At the rSCAN level, WC-type TeZr ((10-10) in-plane biaxial strain of +0.8%) shows an average volume per atom of 24.4 Å^3/atom. When unstrained TeZr (P-6m2) is measured, the volume is 23.68 Å³/atom (diffraction). At the RPA@r2SCAN level, NbW₃ intermetallic (Pm-3n) shows an enthalpy of mixing ΔH_mix with respect to pure Pm-3n tungsten and Pm-3n niobium of 82.70 meV/atom.